Simulation summary

monoclinic MgZnO2 (#12), +3% (001) biaxial strain by PBEsol => theoretical lowest direct band-gap energy E_dir 1.812 eV [measured: MgZnO2 (alloy, P63mc): band gap = 4.5 eV (film)]
tetragonal Cs2SrCdSb2 (#115) by PET-OMAD-S (machine-learned potential) => modulus of rigidity (Hill average) 9.07 GPa, VRH-averaged elastic modulus E 23.29 GPa, elastic tensor component C11 31.85 GPa, elastic tensor component C12 12.35 GPa, elastic tensor component C13 11.86 GPa, elastic tensor component C33 26.09 GPa
KB6 (Pm-3m) by N12 => density of states within about 0.2 eV of the Fermi energy 0.194 states/eV per atom, modulus of rigidity (Hill average) 106.8 GPa, VRH-averaged elastic modulus E 251.0 GPa, elastic tensor component C11 356.9 GPa, elastic tensor component C12 14.76 GPa, elastic tensor component C44 77.13 GPa
orthorhombic CuAlSnSe4 (#74) by r2SCAN => volumetric mass density 5.582 g/cm^3, mean NN distance 2.488 angstrom, lattice parameter a 7.559 angstrom, b-axis lattice constant 7.682 angstrom, c 10.76 angstrom, mean Al-site bond distance (CN = 6) 2.586 angstrom
monoclinic C2F3N (#14), at a pressure of 1.5 GPa by MACE-MPA-0+D3(BJ) (machine-learned potential) => atomic volume 12.8 Å3/atom
monoclinic AgCNS, +3% uniaxial strain parallel to [100] by HSE06 => theoretical band-gap energy 3.53 eV [measured: AgCNS (C2/c): band gap = 3.4 eV (powder, nanostructure, diffuse reflectance)]
monoclinic PbCuF4 (#12) by HSE06 (remark: doubtful: it includes the strain energy of another functional's geometry) => formation enthalpy -2.13 eV per atom
trigonal HfMn3Ga8 (#156), at a pressure of 1.5 GPa by WC => density of states within about 0.4 eV of the Fermi energy 0.484 states/eV per atom, spin polarisation of the electronic states near the Fermi level -6.09 %, highest spin moment of any atom 3.579 μ_B
tetragonal Hf5TiRh4 (#123) by optB88-vdW (remark: doubtful: it includes the strain energy of another functional's geometry) => formation enthalpy -0.71 eV per atom
ZrTi2Pt3Si3 (P3m1), +2% biaxial strain in the (0001) plane by PBEsol => theoretical band-gap energy 0.84 eV
orthorhombic PtCu (#59) by r2SCAN => density of states within about 0.4 eV of the Fermi energy 0.557 states/eV per atom
infinite-layer CaFeO2 (#123) by optB88-vdW => density of states within about 0.2 eV of the Fermi energy 0.465 states/eV per atom, mean Fermi velocity ⟨vF⟩ 3.480 10⁵ m/s, spin polarisation of the electronic states near the Fermi level -64.46 %, highest spin moment of any atom 2.777 μ_B
monoclinic TiCo5 (#8) by MACE-MPA-0 (machine-learned potential) => formation enthalpy -0.05 eV per atom
CoAgAl2 (Fm-3m), at 5 GPa by PBEsol => atomic volume 13.1 Å3/atom
cubic HfAuCuIn (#216), using the HfPdCuIn cell parameters by HSE06 => density of states within about 0.2 eV of the Fermi energy 0.268 states/eV per atom
rhombohedral Sn5SSe3Te (#160), at a pressure of 4 GPa by r2SCAN => atomic volume 25.8 Å3/atom
Cu2HgSiS2TeSe (P1), -1.5% biaxial strain in the (001) plane by r2SCAN (remark: doubtful) => hole conductivity effective mass (directional harmonic mean) 0.276 m_e
rhombohedral CaGa2AsPO7 (#146) by r2SCAN => formation enthalpy -2.11 eV per atom
orthorhombic PtZn (#59) by PBEsol => formation enthalpy -0.43 eV per atom
tetragonal triuranium silicide by PET-OMat-S (machine-learned potential) => formation enthalpy -0.26 eV per atom [measured: formation enthalpy = -105 kJ/mol (at 298 K, by calorimetry)]
Ti4PbN2 (Cmcm) by r2SCAN => density of states within about 0.4 eV of the Fermi energy 0.514 states/eV per atom
LaGaOSe2 (P4/nmm) by PBE0 => theoretical band-gap energy 2.52 eV
In2Ga2BAs5 (C2) by PET-OMAD-S+D3(BJ) (machine-learned potential) => atomic volume 22.0 Å3/atom
YPdAl5 (P4/mmm), +1% uniaxial strain along [100] by v2-sregTM => density of states within about 0.2 eV of the Fermi energy 0.311 states/eV per atom
monoclinic Mn2Fe3Co2Pt (#12), +3.6% uniaxial strain parallel to [001] by PBEsol => atomic volume 12.1 Å3/atom
Au3Cu2 (P-3m1), +1.2% uniaxial strain along [11-20] by r2SCAN (remark: doubtful) => strain energy Es -0.224 meV per atom
monoclinic RbVOCl4 (#5) by r2SCAN+D3(BJ) (remark: doubtful) => hole conductivity effective mass (directional harmonic mean) 4.395 m_e
triclinic AgAu5In4Sb4 (#2), at a pressure of 6 GPa by r2SCAN => density of states within about 0.4 eV of the Fermi energy 0.342 states/eV per atom
rhombohedral manganese germanium nitride (#166) by MS2 (remark: not the ground state) => total magnetic moment per atom 0.00 μ_B/atom
cubic Cu3IrCd8 (#221) by HSE06 => formation enthalpy 0.12 eV per atom
trigonal LaCu3As2 (#164) by HSE06 (remark: doubtful: it includes the strain energy of another functional's geometry) => formation enthalpy -0.69 eV per atom
trigonal CsRbZnFeH6 (#156) by HSE06 => theoretical band-gap energy 3.78 eV